Calculated properties

Q: What does BLYP give for NH4Cl phase III?
A: The V/N is 10.4 Å³/atom.

Q: What does BLYP give for orthorhombic VAg2I3O11 [No. 61]?
A: The V/N is 16.9 Å³/atom.

Experiment gives Al2BeO4 (Pnma) a volume of 8.14 Å³/atom (diffraction).
Task: estimate the PBEsol result for orthorhombic Al2BeO4 [No. 62].
Answer: V/N 8.2 Å³/atom

Task: estimate the rVV10 result for cubic Rb2TeI6 [No. 225].
Answer: V/N 43.9 Å³/atom

Measurements on ZnEr2BaO5 (Pnma) find a volume of 13.61 Å³/atom (diffraction).
Task: estimate the PBE+D3 result for orthorhombic ZnEr2BaO5 [No. 62].
Answer: V/N 13.5 Å³/atom

In experiments on ScGdS3 (Pnma), the volume is 21.24 Å³/atom (diffraction).
Task: estimate the RPBE result for orthorhombic ScGdS3 [No. 62].
Answer: V/N 22.4 Å³/atom

Experimentally, BaTe (Fm-3m) has a volume of 42.62 Å³/atom (diffraction).
Q: What does RPBE give for rock-salt BaTe [No. 225]?
A: The V/N is 46.0 Å³/atom.

Q: What does LAK give for mixed-valence perovskite AuCsBr3?
A: The V/N is 36.1 Å³/atom.

In the lab, Cs2TeBr6 (Fm-3m) shows a volume of 35.71 Å³/atom (diffraction).
Task: estimate the LDA result for vacancy-ordered double perovskite Cs2TeBr6.
Answer: V/N 32.8 Å³/atom

In experiments on Li2Se (Fm-3m), the volume is 18.05 Å³/atom (diffraction).
Q: What does r²SCANh give for antifluorite Li2Se [Fm-3m]?
A: The V/N is 17.9 Å³/atom.

When BaPdI4O12 (P1) is measured, the volume is 16.60 Å³/atom (293 K, diffraction).
Q: What does PBE0 give for triclinic BaPdI4O12 [No. 1]?
A: The V/N is 17.5 Å³/atom.

Q: What does revPBE give for CdTm2S4 thiospinel?
A: The V/N is 25.6 Å³/atom.

Experimentally, Ti5BaO11 (P21/c) has a volume of 11.77 Å³/atom (diffraction).
Task: estimate the HSE06 result for monoclinic Ti5BaO11 [No. 14].
Answer: V/N 11.8 Å³/atom

Experiment gives CdSb (Pbca) a volume of 28.46 Å³/atom (diffraction).
Q: What does r²SCAN+D4 give for orthorhombic CdSb [No. 61]?
A: The V/N is 29.0 Å³/atom.

Q: What does vdW-DF-cx give for trigonal Zn2CaN2 [No. 164]?
A: The V/N is 12.1 Å³/atom.

Experimentally, Bi3O4Cl (C2/c) has a volume of 18.66 Å³/atom (293 K, diffraction).
Q: What does vdW-DF-cx give for monoclinic Bi3O4Cl [No. 15]?
A: The V/N is 17.2 Å³/atom.